Simulation summary

According to PBE+U, Na<sub>3</sub>Li<sub>2</sub>CrO<sub>4</sub> [Pmn2<sub>1</sub>] has a largest spin moment on one atom of 2.870 μB. At the r2SCANh level, Mn<sub>2</sub>GeMoO<sub>7</sub> [Cm] shows a largest spin moment on one atom of 4.486 μB. At the PBE+U level, Eu<sub>2</sub>Fe<sub>2</sub>CoGe<sub>5</sub> [Ibam] shows a largest spin moment on one atom of 6.690 μB. According to PBE+U, LiYCo<sub>6</sub>O<sub>8</sub> [R3] has a largest spin moment on one atom of 2.620 μB. At the PBE0 level, MnSe [R-3m] shows a largest spin moment on one atom of 4.459 μB. At the DFT (PBE) level, AgOsCa2O6 [Fm-3m] (remark: doubtful) shows a largest spin moment on one atom of 0.915 μB. At the revTPSS level, BaSrFeBiO6 [F-43m] (remark: not the ground state) shows a largest spin moment on one atom of 2.509 μB. At the hybrid DFT (HSE06) level, LiMg<sub>6</sub>MnO<sub>8</sub> [P4/mmm] shows a largest spin moment on one atom of 3.345 μB. At the DFT (r2SCAN) level, CoNiO<sub>2</sub> [P2/m] (+2.4% equibiaxial strain in (100)) shows a largest spin moment on one atom of 2.597 μB. As measured, unstrained MnPd (P4/mmm) has an ordered moment of 4.4 μB (for Mn, neutron diffraction). At the DFT (PBEsol) level, B2 MnPd [Pm-3m] (-1% uniaxial strain along [001]) shows a largest spin moment on one atom of 3.784 μB, an energy relative to the unstrained cell of -1.205 meV/atom and a uniaxial stress, positive in tension of 2.000 GPa. At the HSE03 level, SnVGe<sub>2</sub> [P-4m2] (constrained to the SnSiGe<sub>2</sub> lattice) shows a largest spin moment on one atom of 1.437 μB. At the PBE+U level, H2CoSeO5 [C2/c] shows a largest spin moment on one atom of 2.721 μB. At the DFT (r2SCAN) level, K<sub>5</sub>Mn<sub>2</sub>FeO<sub>6</sub> [I-42d] shows a largest spin moment on one atom of 4.230 μB. At the DFT-LDA level, sidorenkite (Na<sub>3</sub>MnCPO<sub>7</sub>) shows a largest spin moment on one atom of 4.798 μB. At the DFT (r2SCAN) level, ordered MnS<sub>0.5</sub>Se<sub>0.5</sub> [R-3m] (antiferromagnetic order between adjacent (0001) planes) shows a largest spin moment on one atom of 4.272 μB. According to hybrid DFT (HSE06), NbMoO5 [Amm2] (on the lattice of VMoO5) has a largest spin moment on one atom of 0.349 μB. According to PBE+U, Ca<sub>4</sub>Cr<sub>6</sub>WO<sub>16</sub> [C2] has a largest spin moment on one atom of 2.870 μB. As measured, NiWO4 (P2/c) has an ordered moment of 2.25 μB (for Ni, by neutron diffraction, on a single crystal). At the DFT (PBE) level, NiWO<sub>4</sub> [P2/c] shows a largest spin moment on one atom of 1.555 μB. According to PBE+U, MgGdSn [Pnma] has a largest spin moment on one atom of 7.060 μB. According to DFT (r2SCAN), SrNi2Ta2O9 [Cmc21] has a largest spin moment on one atom of 1.230 μB. According to DFT (PBE), MnBi<sub>2</sub>Se<sub>2</sub>Te<sub>2</sub> [R3m] has a largest spin moment on one atom of 4.224 μB. At the PBE+U level, Hg<sub>3</sub>NiF<sub>8</sub> [Cmcm] shows a largest spin moment on one atom of 1.840 μB. In experiments on Co3O4 (Fd-3m), the ordered moment is 3.26 μB (spinel, for Co, 4.2 K, Co2+ on tetrahedral A sites). According to optB88-vdW, cubic Co<sub>3</sub>O<sub>4</sub> has a largest spin moment on one atom of 2.241 μB. According to PBEsol+U, LaGdV<sub>2</sub>O<sub>6</sub> [P4/mmm] (remark: not the ground state) has a largest spin moment on one atom of 6.919 μB. At the PBE+U level, ordered Hf<sub>0.5</sub>Zr<sub>0.5</sub>VO<sub>4</sub> [C222] shows a largest spin moment on one atom of 1.008 μB. In experiments on CoRh2O4 (Fd-3m), the ordered moment is 3.11 μB (for Co, at 4 K, by neutron diffraction, on a powder). According to PW91, CoRh<sub>2</sub>O<sub>4</sub> [Fd-3m] (at 4 gigapascals) has a largest spin moment on one atom of 2.423 μB. According to DFT (r2SCAN), V<sub>2</sub>OsO<sub>6</sub> [P4<sub>2</sub>/mnm] has a largest spin moment on one atom of 1.660 μB. According to DFT (PBE), Pb<sub>3</sub>SnRu<sub>2</sub>O<sub>9</sub> [P4/mmm] (+0.5% equibiaxial strain in (110)) has a largest spin moment on one atom of 1.260 μB. At the DFT (r2SCAN) level, CdMnZnTe<sub>3</sub> [Imm2] shows a largest spin moment on one atom of 4.277 μB. According to PBE+U, Sr<sub>3</sub>MnGaO<sub>6</sub> [C2/c] has a largest spin moment on one atom of 3.870 μB. At the PBE+U level, VFeF6 [P42/mcm] shows a largest spin moment on one atom of 4.420 μB. At the DFT (PBE) level, Lu2Fe2In [P4/mbm] shows a largest spin moment on one atom of 1.890 μB.